DFT results

PBE+D3(BJ) predicts that Mo1 S4 W1 (P-6m2, hexagonal) (+1% biaxial strain in the (0001) plane) (remark: without LO-TO splitting) has a maximum zone-center phonon frequency (no LO-TO splitting) of 463 cm-1.

PBEsol gives Ge1 O4 Ti1 (Cmmm, orthorhombic) (remark: doubtful: it includes the strain energy of another functional's geometry) a ΔHf of -2.42 eV/atom.

PBEsol predicts that Ba1 Hf2 O6 Sr1 (Amm2, orthorhombic) has an electron effective mass m* of 0.57 m_0.

PBEsol predicts that Cl2 K2 Na2 O1 (I4/mmm, tetragonal) has a D_calc of 1.937 g cm⁻³, an average nearest-neighbour interatomic distance of 2.425 Å, a lattice constant a of 5.134 Å, a lattice constant c of 13.73 Å and a mean distance between the Cl site and its first-shell neighbors of 2.629 Å.

PBE predicts that Fe2Co3Ag3 (Pmmm) has a D_calc of 9.220 g cm⁻³, an average nearest-neighbour interatomic distance of 2.605 Å, a lattice constant a of 3.797 Å, a b of 3.878 Å, a lattice constant c of 7.487 Å and a mean Ag-site bond distance (CN = 12) of 2.712 Å.

LDA predicts that Co1 Cu1 (Cmmm, orthorhombic) has a net magnetization of 0.82 Bohr magnetons per atom.

r2SCAN predicts that YCd4PO4 (P4/mmm) has a bulk elastic modulus of 100 GPa.

r2SCAN gives PdNiSi (F-43m) a density of states at the Fermi energy of 0.551 states/eV per atom and a mean carrier speed at the Fermi energy of 7.326 10⁵ m/s.

MACE-MPA-0 (machine-learned potential) gives Co1 Ru1 Si2 (P2_1, monoclinic) (-2% biaxial strain in the (001) plane) a cell volume per atom of 11.8 A^3/atom.

LAK gives Ni1 Pd1 Si2 (Pmn2_1, orthorhombic) a density of states at the Fermi energy of 0.282 states/eV per atom.

PBE predicts that tantala (Ta2O5) (Cmmm, orthorhombic) (+2% uniaxial strain along [010], other dimensions held) has an E_strain of 5.832 meV atom⁻¹ and a uniaxial stress σ (positive in tension) of 6.809 GPa.

PBEsol gives Ta2W2CN (P2/m) (+0.75% uniaxial strain along [100]) a DOS within ~0.2 eV of EF of 0.443 states/eV per atom, an E_strain of 0.656 meV atom⁻¹ and a uniaxial stress σ (positive in tension) of 2.173 GPa.

PBEsol gives Sr2RuSnO6 (P4/mmm) a DOS within ~0.2 eV of EF of 0.350 states/eV per atom, a spin polarization near EF of -4.35 % and a maximum spin magnetic moment on a single atom of 1.172 μ_B.

LDA (VWN) predicts that CdI2-type germanium diselenide (on the lattice of SnSe2) has a mean carrier speed at the Fermi energy of 3.228 10⁵ m/s.

r2SCAN predicts that ruthenium (Ru) (Fm-3m, cubic) has a cell volume per atom of 13.6 A^3/atom. When Ru (P63/mmc) is measured, the volume is 13.55 Å³/atom (diffraction).

rev-vdW-DF2 gives Mn1 Ni1 P2 S6 (C2, monoclinic) (+1.2% biaxial strain in the (001) plane) a cell volume per atom of 19.3 A^3/atom.

rev-vdW-DF2 gives Cl2 Cr1 Sb2 W1 (P-6m2, hexagonal) a ΔHf of -0.16 eV/atom.

PBEsol predicts that P2 Pb1 Ru1 (R3m, rhombohedral) (at 4 GPa) has a cell volume per atom of 21.1 A^3/atom.

CHGNet 0.3.0 (machine-learned potential) gives ZrTi2N3 (C2/m) (-2.4% biaxial strain in the (010) plane) an E_strain of 10.71 meV atom⁻¹ and an average in-plane stress (tensile positive) of -7.087 GPa.

MACE-MPA-0 (machine-learned potential) predicts that Li7 O6 Ta1 (R3, rhombohedral) (+0.5% biaxial strain in the (0001) plane) has an E_strain of 0.264 meV atom⁻¹ and an average in-plane stress (tensile positive) of 0.875 GPa.

r2SCAN predicts that Ga1 N3 Sc2 (P-3m1, trigonal) (+2.4% biaxial strain in the (0001) plane, other dimensions held) has a hole conductivity effective mass (directional harmonic mean) of 0.652 m_0, an E_strain of 20.63 meV atom⁻¹ and an average in-plane stress (tensile positive) of 12.20 GPa.

r2SCAN gives a 2D sheet of S1 Se3 W2 (remark: doubtful) an EA of 3.43 eV.

PBEsol predicts that Si5C4Ge (I-4) has a calculated electronic band gap of 0.81 eV.

PBEsol predicts that TiW (Pm-3m) (+1% biaxial strain in the (001) plane, other dimensions held) has a DOS within ~0.2 eV of EF of 1.656 states/eV per atom, a mean carrier speed at the Fermi energy of 4.493 10⁵ m/s, an E_strain of 3.821 meV atom⁻¹ and an average in-plane stress (tensile positive) of 4.196 GPa.